Simulation summary

HSE run on α-Al4C4Si, -2% (0001) biaxial strain finished: cell volume per atom = 10.8 Å³/atom [observed: unstrained Al4C4Si (P63mc): volume = 11.20 Å³/atom (298 K, diffraction)]
MACE-MPA-0 (machine-learned potential) run on Zr2FeCo (space group P4/mmm) finished: cell volume per atom = 16.1 Å³/atom
PET-OMAD-S (machine-learned potential) run on Ag2Ba2GaPbZn4 (space group C2, no. 5), ε_[010] = -2.4%, uniaxial finished: cell volume per atom = 23.0 Å³/atom
MACE-MPA-0 (machine-learned potential) run on Ta3Fe5 (space group R32) finished: cell volume per atom = 13.6 Å³/atom
r²SCAN run on Fe3Mo (space group Pm-3n, no. 223) (remark: doubtful) finished: cell volume per atom = 12.7 Å³/atom
GGA-PBEsol run on RbZn2I5 (space group C2) finished: cell volume per atom = 39.7 Å³/atom
r²SCAN run on InNiPdSn (space group P4mm, no. 99) finished: cell volume per atom = 17.7 Å³/atom
HISS run on Mo3Te4 (space group R-3), +2% uniaxial strain along [0001] finished: cell volume per atom = 25.8 Å³/atom [observed: unstrained Mo3Te4 (R-3): volume = 24.94 Å³/atom (293 K, diffraction)]